DFT results

formula & symmetry & system & method & remark & result & lab value \\
\hline
CuAgRhI$_6$ & R3 & - & r2SCAN+D3(BJ) & - & V/N 30.7 Å³ per atom & - \\
Fe$_2$Ir(0 0 1) surface & Cmcm & 10.1 Å thick layer & DFT-r2SCAN & not the ground state & density of states within about 0.2 eV of the Fermi energy 1.107 states/eV per atom; near-E$_F$ spin polarization -19.05 %; highest spin moment of any atom 2.993 Bohr magnetons & - \\
CuPS$_3$ & P4$_2$/mnm & $\mathrm{Pt_{Cu}}$ defect, 12.5% Pt doping & DFT-r2SCAN & - & computed width of the largest electronic gap close to E$_F$ 0.941 eV; computed HOMO-LUMO gap 0.000 eV & undoped CuPS3 (P42/mnm): band gap = 2.2 eV (298 K, UV-vis diffuse reflectance) \\
LaIrGe$_2$Si & I4mm & neutral $\mathrm{Ge_{Si}}$ defect, supercell of 25 atoms & DFT-r2SCAN & - & mean outward relaxation of the nearest neighbours around the defect 0.057 Å; max. displacement of host atoms 0.059 Å & - \\